First-principles data

We ran PET-OMAD-S+D3(BJ) (machine-learned potential) on Cu2TlAlSeS3 in P1 and found that its volume is 20.0 Å³/atom.
When Pb2SSe in C2/m is calculated with HSE12s, the volume is 27.8 Å³/atom.
We ran AM05 on Z phase (TaCrN) and found that its volume is 10.8 Å³/atom.
We ran r2SCAN+rVV10 on Ga2SiGeTe2 in Cm and found that its volume is 27.1 Å³/atom.
We ran BLYP on In3AsSb2 in P3m1 and found that its volume is 36.9 Å³/atom.
When the hafnium ruthenium zinc germanide HfRu4Zn2Ge in P4/mmm is calculated with PET-OMat-S (machine-learned potential), the volume is 14.6 Å³/atom.
We ran LAK on ordered In0.5Ga0.5N in R-3m and found that its volume is 11.3 Å³/atom.
We ran DFT-r2SCAN on EuMnSbF in Pmmn (at 1.5 GPa) and found that its volume is 20.8 Å³/atom. When EuMnSbF (P4/nmm) at ambient pressure is measured, the volume is 21.93 Å³/atom (293 K, diffraction).
We ran DFT-r2SCAN on ordered Li3Sb0.5As0.5 in P4/nmm (2 + 2 superlattice) and found that its volume is 15.8 Å³/atom.
We ran DFT (LDA) on Cu2Ga2Ge in P-3m1 and found that its volume is 14.9 Å³/atom.
When TaNbN2 in Pmma is calculated with MS-B86bl, the volume is 10.6 Å³/atom.
When magnetite (Fe3O4) is calculated with DFT-r2SCAN, the volume is 10.8 Å³/atom. In experiments on it, the volume is 10.58 Å³/atom (diffraction).
We ran DFT-r2SCAN on Ni2AuGa intermetallic in Cmmm and found that its volume is 13.1 Å³/atom.
When CdHgZn4S4Se2 in Cm is calculated with SevenNet-l3i5 (machine-learned potential), the volume is 23.2 Å³/atom.
We ran HSEsol on hexagonal Mn3Sn in P63/mmc and found that its volume is 17.7 Å³/atom. As measured, Mn3Sn (P63/mmc) has a volume of 15.77 Å³/atom (diffraction).
When the tantalum niobium ruthenium nitride TaNb2RuN4 in Pmm2 is calculated with PET-OMAD-S (machine-learned potential), the volume is 10.4 Å³/atom.
When ordered BaS0.5Se0.5 in R3m is calculated with DFT-PBEsol, the volume is 33.4 Å³/atom.
When the cesium strontium bismuth bromide CsSrBiBr6 in P312 (-1.6% biaxial strain in the (11-20) plane) is calculated with DFT-PBEsol, the volume is 43.0 Å³/atom.
When the lithium silver aluminum sulfide LiAgAl2S4 in I-4 is calculated with r2SCAN+D3(BJ), the volume is 20.2 Å³/atom.
We ran DFT-r2SCAN on Ga in Cmcm (at 9 GPa) and found that its volume is 16.2 Å³/atom. Experimentally, Ga (Cmcm) at ambient pressure has a volume of 18.68 Å³/atom (257 K, diffraction).
When MgHg4STe4 in I-4m2 (-1.5% biaxial strain in the (001) plane) is calculated with DFT-HSE06, the volume is 32.7 Å³/atom.
We ran PET-OMat-S+D3(BJ) (machine-learned potential) on ScSbO4 in Cmmm (-0.8% uniaxial strain along [010]) and found that its volume is 12.0 Å³/atom.
When PtPd2Cd in P4/mmm is calculated with DFT (LDA), the volume is 15.1 Å³/atom.
When Zn6HgS6Se in R3m is calculated with Hartree-Fock, the volume is 23.1 Å³/atom.